Computed values

With DFT-PBEsol, we obtain for the (111) face of Co₃Fe (space group Pm3̄m) (8.0 Å thick) a net magnetic moment μ of 1.88 μB per atom.

When bulk Hf3S5Se (alloy, P-3m1) is measured, the band gap is 1.73 eV (300 K, optical absorption edge). With DFT-r2SCAN, we obtain for a sheet of Hf3S5Se (space group R3) (1 layer) a calculated band gap of 1.52 eV.

With DFT-PBE, we obtain for VTiSiGe (space group Cm) an average volume per atom of 14.8 Å³ per atom.

With DFT-PBEsol, we obtain for the (100) face of Cu₅Au₂ (space group C2/m) (8.7 Å thick) a nearest-neighbor distance averaged over all atoms of 2.526 Å, a film thickness (nucleus to nucleus) of 7.838 Å and a minimum interatomic distance of 2.484 Å.

In experiments on BaSi (Cmcm), the volume is 30.97 Å³/atom (diffraction). Calculations on BaSi (space group Cmcm) with PET-OMat-S (machine-learned potential) yield an average volume per atom of 32.0 Å³ per atom.

With PBE+D4, we obtain for a carbon substitutional on nitrogen (CN) (next to 3 Al and 1 Ga) in AlGa₅N₃P₃ (space group P3m1) (1-in-9 replacement) a calculated energy gap between occupied and unoccupied states of 0.000 eV.

With PET-OMAD-S (machine-learned potential), we obtain for ordered In₀.₂Ga₀.₄Al₀.₄As (space group Imm2) a bulk modulus B0 of 63 GPa.

With DFT (LDA), we obtain for the (010) face of WSiGe (space group Pmmn) (16.0 Å thick) an electronic DOS in a window of about ±0.2 eV centered on the Fermi energy of 0.543 states/eV per atom.